Simulation summary

MACE-MPA-0 (machine-learned potential) run on cubic Sc2O3 finished: mean atomic volume = 12.2 Å³ per atom; vs experiment: volume 11.96 Å³/atom (diffraction)
MACE-MPA-0 (machine-learned potential) run on PtAl2 (P4/mmm) (remark: doubtful: it relaxed to a cell whose proportions differ from the given one's by over 8%) finished: mean atomic volume = 17.6 Å³ per atom; vs experiment: PtAl2 (Fm-3m): volume 17.20 Å³/atom (diffraction)